DFT results

Formula, Space group, System, Theory, Average volume per atom [Å3/atom], expt.
trigonal Ru2Ti4CN, "P-3m1, trigonal", -, PBE, 12.5, -
L10 ZnPt, -, under 3 GPa, PBE, 14.4, ZnPt (P4/mmm) at ambient pressure: volume 14.40 Å³/atom (diffraction)